With AM05, we obtain for tetragonal Na<sub>2</sub>Mg<sub>2</sub>CS [P4mm] a volume of 18.1 Å³ per atom. With MACE-MPA-0+D3(BJ) (machine-learned potential), we obtain for Sb4S3Se3 [Pmc21] (+2.4% uniaxial strain along [001]) a volume of 25.9 Å³ per atom. Calculations on orthorhombic SnGeHf<sub>2</sub>O<sub>8</sub> [Cmm2] with PBE+rVV10L yield a volume of 11.8 Å³ per atom. Calculations on rock-salt scandium nitride with GGA-PBEsol yield a volume of 11.2 Å³ per atom. As measured, ScN (Fm-3m) has a volume of 11.46 Å³/atom (diffraction). With PBE+D3(BJ), we obtain for tetragonal CdSn<sub>3</sub>Zn<sub>2</sub>O<sub>6</sub> [P4mm] a volume of 15.6 Å³ per atom. Calculations on trigonal ordered Cd<sub>0.5</sub>Hg<sub>0.5</sub>Te [P3m1] (-2% [11-20] uniaxial strain) with PBEsol+D3 yield a volume of 32.5 Å³ per atom. Calculations on β-Fe<sub>2</sub>PO<sub>5</sub> [I4<sub>1</sub>/amd] with PET-OMat-S (machine-learned potential) yield a volume of 11.5 Å³ per atom. Experimentally, Fe2PO5 (I41/amd) has a volume of 11.13 Å³/atom (17 K, diffraction). With GGA-PBE, we obtain for tetragonal ZrNb<sub>2</sub>N<sub>3</sub> [I4/mmm] a volume of 11.3 Å³ per atom. Calculations on ZrIr2 [Fd-3m] with MACE-MPA-0 (machine-learned potential) yield a volume of 17.1 Å³ per atom. Experiment gives it a volume of 16.61 Å³/atom (diffraction). Calculations on InBiFe2O6 [R3] with GGA-PBE yield a volume of 12.2 Å³ per atom. With GGA-PBEsol, we obtain for tetragonal Sc<sub>2</sub>InBN<sub>4</sub> [P4/mmm] a volume of 11.1 Å³ per atom. Calculations on monoclinic ordered Hf<sub>0.5</sub>Zr<sub>0.5</sub>O<sub>2</sub> [Pc] with GGA-PBEsol yield a volume of 11.1 Å³ per atom. With GGA-PBE, we obtain for rhombohedral SnBeSe<sub>2</sub> [R-3m] a volume of 21.3 Å³ per atom. Calculations on rhombohedral Ga<sub>7</sub>AlP<sub>2</sub>As<sub>6</sub> [R3] with PET-OMat-S+D3(BJ) (machine-learned potential) yield a volume of 20.3 Å³ per atom. Calculations on orthorhombic ordered Hf<sub>0.5</sub>Ti<sub>0.5</sub>Si [Pmc2<sub>1</sub>] (-1.2% [100] uniaxial strain) with GGA-PBEsol yield a volume of 15.7 Å³ per atom. With GGA-PBEsol, we obtain for zinc-blende cadmium telluride (+3.6% [001] uniaxial strain) a volume of 34.1 Å³ per atom. In the lab, unstrained CdTe (F-43m) shows a volume of 34.01 Å³/atom (diffraction). With PET-MAD-S 1.6 (machine-learned potential), we obtain for monoclinic Zr<sub>2</sub>TiN<sub>3</sub> [C2/m] a volume of 11.3 Å³ per atom. With GGA-PBEsol, we obtain for Ni2AgSn [Fm-3m] (+1.5% uniaxial strain along [111]) a volume of 14.2 Å³ per atom. Calculations on orthorhombic Pd<sub>3</sub>Ru<sub>2</sub>PtSi<sub>3</sub> [Amm2] (under biaxial strain of +2% in the (001) plane) with GGA-PBEsol yield a volume of 14.1 Å³ per atom. Calculations on defect stannite zinc indium selenide [I-42m] with GGA-PBEsol yield a volume of 26.5 Å³ per atom. Experimentally, ZnIn2Se4 (I-4) has a volume of 26.60 Å³/atom (diffraction). Calculations on ilmenite CdSnO3 [R-3] with GGA-PBE yield a volume of 13.6 Å³ per atom. With CHGNet 0.3.0 (machine-learned potential), we obtain for orthorhombic GaB<sub>2</sub>P<sub>3</sub> [Cmc2<sub>1</sub>] (under biaxial strain of +2.4% in the (100) plane) a volume of 14.6 Å³ per atom. Calculations on trigonal Ta<sub>2</sub>HfNbCo<sub>6</sub>Al<sub>2</sub> [P3m1] with MACE-MPA-0 (machine-learned potential) yield a volume of 13.5 Å³ per atom. Calculations on Ti4Si3Ge [Fmmm] with GGA-PBE yield a volume of 15.0 Å³ per atom. With GGA-PBEsol, we obtain for orthorhombic CaAl<sub>2</sub>HfO<sub>6</sub> [Imm2] (+2.4% [100] uniaxial strain) a volume of 10.0 Å³ per atom. Calculations on La2RuCuSb4 [P-4m2] with MACE-MPA-0 (machine-learned potential) yield a volume of 25.4 Å³ per atom. With PET-OMat-S (machine-learned potential), we obtain for KNa3Ga6 [I4mm] a volume of 25.5 Å³ per atom. With PET-OMat-S (machine-learned potential), we obtain for monoclinic ScInAl<sub>2</sub>N<sub>4</sub> [Pm] (+1.2% [010] uniaxial strain) a volume of 12.8 Å³ per atom. Calculations on monoclinic SnGeSi<sub>2</sub>O<sub>8</sub> [Pm] with GGA-PBE yield a volume of 9.6 Å³ per atom. Calculations on spinel CdIn2O4 [Fd-3m] with GGA-PBEsol yield a volume of 13.8 Å³ per atom. Measurements on CdIn2O4 (Fd-3m) find a volume of 13.75 Å³/atom (diffraction). Calculations on GdY3Fe4O12 [Pm] with PBE+U yield a volume of 11.6 Å³ per atom. Calculations on rhombohedral PbSnS<sub>2</sub> [R-3m] with AM05 yield a volume of 24.8 Å³ per atom.